Simulation summary

| crystal | space group | system | method | compression modulus [GPa] | lab value |
|---|---|---|---|---|---|
| wurtzite ZnTe | P63mc | - | bond-order (force field) | 59 | ZnTe (F-43m): bulk modulus 52 GPa |
| Cu3Au-type NbIr3 | - | - | PET-OMAD-S (machine-learned potential) | 304 | - |
| BaAlGeH | P3m1 | - | GGA-PBEsol | 51 | - |
| Heusler LiPd2Ge | Fm-3m | - | GGA-PBEsol | 142 | - |
| TaMoN | R3m | - | GGA-PBEsol | 302 | - |
| MoTi2N3 | I4/mmm | - | PET-OMAD-S (machine-learned potential) | 274 | - |
| CoCuAl3 | P3m1 | - | GGA-PBEsol | 134 | - |
| cubic BaCl2 | Fm-3m | - | GGA-PBEsol | 34 | BaCl2 (Pnma): bulk modulus 47.2 GPa |
| Ta3Ru2Ti | P4/mmm | - | MACE-MPA-0 (machine-learned potential) | 205 | - |
| NaAg3Cl4 | Pm-3m | - | PET-OMAD-S (machine-learned potential) | 48 | - |
| SrGaSiH | P3m1 | +2.4% (0001) biaxial strain | GGA-PBEsol | 47 | - |
| GeS | R3m | - | GGA-PBEsol | 52 | GeS (alpha-SnS type, Pnma): bulk modulus 40.7 GPa |
| B2 LuMg | Pm-3m | - | PET-OMAD-S (machine-learned potential) | 47 | - |
| cristobalite-type boron phosphate | I-4 | - | GGA-PBEsol | 57 | bulk modulus 56 GPa (powder, high-pressure X-ray diffraction) |
| cubic indium nitride | - | - | GGA-PBEsol | 135 | InN (wurtzite, P63mc): bulk modulus 144 GPa (X-ray diffraction) |
| Y2ZnCu | Fm-3m | - | PET-OMAD-S (machine-learned potential) | 67 | - |
| rhombohedral antimony | - | - | GGA-PBEsol | 45 | bulk modulus 38.3 GPa (298 K, isothermal) |
| beta-brass (CuZn) | Pm-3m | - | MACE-MPA-0 (machine-learned potential) | 112 | bulk modulus 116.2 GPa (from measured elastic constants) |
| tetragonal magnesium hydride | - | - | GGA-PBEsol | 52 | bulk modulus 45 GPa (TiO2 type) |
| BaAlSiH | P3m1 | - | GGA-PBEsol | 53 | - |
| ZnO | F-43m | at 6 GPa | GGA-PBE | 155 | ZnO (zincite, P63mc) at ambient pressure: bulk modulus 139.4 GPa (polycrystal, 298 K, adiabatic, 99% dense, ultrasonic interferometry) |
| 3C-silicon carbide | - | - | GGA-PBEsol | 222 | bulk modulus 225 GPa (cubic) |
| WGeSi | I4mm | - | SevenNet-l3i5 (machine-learned potential) | 216 | - |
| CaGaSiH | P3m1 | - | GGA-PBEsol | 59 | - |
| half-Heusler NbCoSb | F-43m | - | PET-OMAD-S (machine-learned potential) | 154 | - |
| SrAs | P-62m | - | PET-OMAD-S (machine-learned potential) | 41 | - |
| stannite Cu2ZnGeTe4 | - | - | PET-OMAD-S (machine-learned potential) | 54 | - |
| Ga2AlP3 | I-4m2 | - | GGA-PBEsol | 86 | - |
| Al2PAs | P-4m2 | +4.5% (001) biaxial strain | GGA-PBEsol | 66 | - |
| HfZr2N3 | I4/mmm | - | MACE-MPA-0 (machine-learned potential) | 258 | - |
| BeTe (beryllium telluride) | F-43m | uniaxial strain ∥ [111]: -1% | GGA-PBEsol | 63 | unstrained BeTe (zinc blende (B3), F-43m): bulk modulus 66.8 GPa (powder, 300 K) |
| MgAuSb | F-43m | - | GGA-PBEsol | 80 | - |